Simulation summary

compound; symmetry; expt.; functional; mean atomic volume [Å³ per atom]
Cd2MgSe3; Cmc21, orthorhombic; -; r²SCAN+rVV10; 27.6
Si2Te; Pmmn; -; vdW-DF-cx; 24.2
Ag2MnNiO4; P2/c, monoclinic; -; r²SCAN+U; 11.8
InO3Sc; R-3, rhombohedral; -; r2SCAN; 12.2
Ag2GeS2Te; Cmc21, orthorhombic; -; r²SCAN+rVV10; 24.8
Cd2CuGaTe4; I-42m, tetragonal; -; r2SCAN; 31.1
L11 AgPd; R-3m, rhombohedral; -; r2SCAN; 16.0
Mg3MoO6; R3, rhombohedral; -; HSE06; 10.4
Au4Ga4K; P42/nmc, tetragonal; -; r²SCAN+rVV10; 20.3
sigma-phase Nb2Pt; -; -; r2SCAN; 17.0
spinel copper cobalt sulfide; -; volume 15.14 Å³/atom (diffraction); r2SCAN; 15.0
rock-salt titanium nitride; Fm-3m, cubic; volume 9.51 Å³/atom (diffraction); r2SCAN; 9.5
CsCl-type IrSc; -; volume 16.48 Å³/atom (diffraction); r2SCAN; 16.6
SbScTe3; Pnma, orthorhombic; -; r²SCAN+rVV10; 32.6
CaMnO4Sn; Imma, orthorhombic; -; r²SCAN+U; 13.5
BaSe3Ta; P63/mmc, hexagonal; -; r²SCAN+rVV10; 26.1
Ag3Al4; R-3m; -; LDA; 15.8
LiTm2Rh3; P-3m1; -; r2SCAN; 16.9
1T-silicon ditelluride; -; -; vdW-DF3-opt2; 27.3
wurtzite ZnSe; P63mc; volume 22.39 Å³/atom (diffraction); HSE06; 23.2
Co13Fe4Sm2; R3m, rhombohedral; -; r2SCAN; 13.1
BaCuGa; P213, cubic; -; rev-vdW-DF2; 25.6
zinc-blende InAs; F-43m; volume 27.79 Å³/atom (diffraction); r2SCAN; 28.5
MgZn2S3; Cmc21; -; B3LYP; 21.6